Calculated properties

At the DFT-PBEsol level, ZrNi2Si2 (I4/mmm) shows a V/N of 13.4 Å^3/atom. In the lab, ZrNi2Si2 (I4/mmm) shows a volume of 13.61 Å³/atom (diffraction).